At the r2SCAN level, InCsC4 in P6/mmm, No. 191 shows a mean atomic volume of 21.5 A^3/atom.
According to G₀W₀@r2SCAN, Ac4SbSi2O8Br in P2_1/m, No. 11 has a calculated E_g (G0W0) of 3.55 eV.
According to HSE06, Y3Ag2NaF12 in P3, No. 143 has a calculated E_g^dir of 5.21 eV and a calculated E_g^SOC of 5.01 eV.
At the r2SCAN+U level, MnHf(BO3)2 in R-3 shows a calculated energy gap of 4.36 eV.
According to r2SCAN, scheelite GdAsO4 has a calculated density of 6.80 g/cm³, an energy above the lowest-energy combination of other phases of -196 meV atom⁻¹ and an atomization energy per atom of 5.61 eV per atom.
According to r2SCAN, Ca6MnCu22 in Fm-3m has a calculated density of 6.22 g/cm³, an energy above the lowest-energy combination of other phases of 34 meV atom⁻¹, an atomization energy per atom of 3.58 eV per atom and a Fermi-level density of states of 0.35 per eV per atom.
At the r2SCAN+rVV10 level, rock-salt SrO in Fm-3m shows a mean atomic volume of 17.0 A^3/atom. When it is measured, the volume is 17.01 Å³/atom (diffraction).
According to r2SCAN+rVV10, a (01-11) slab of Ir2Os4La3 in P-3m1, No. 164 has a surface energy of 2.00 J/m².
At the r2SCAN level, Co13Mn8Sb8 in R3m, No. 160 shows a calculated density of 8.83 g/cm³, an energy above the lowest-energy combination of other phases of 24 meV atom⁻¹, an atomization energy per atom of 3.86 eV per atom and a Fermi-level density of states of 0.28 per eV per atom.
At the vdW-DF-cx level, HgP2 in P6_3/mmc, No. 194 shows a formation energy per atom of 0.03 eV per atom.
According to r2SCAN+U, Fe2WO6 in Pbcn has a bulk modulus B of 206 GPa.
According to r2SCAN, Al2Ir4Zr2Ba in P4/nmm, No. 129 has a net magnetic moment μ of 0.00 μB/atom.
At the r2SCAN level, CuNi3 in R-3m, No. 166 (remark: the magnetic order is undecided) shows a net magnetic moment μ of 0.53 μB/atom.
At the GW (G₀W₀@HSE06) level, Al2Y2C3 in R-3m, No. 166 (start: HSE06) shows a calculated energy gap of 0.36 eV.
At the r2SCAN level, a (001) slab of AgTa5 in Cmmm, No. 65 shows a surface energy of 2.44 J/m².
At the r2SCAN+rVV10 level, famatinite-type Cu3SbSe4 shows a net magnetic moment μ of 0.00 μB/atom.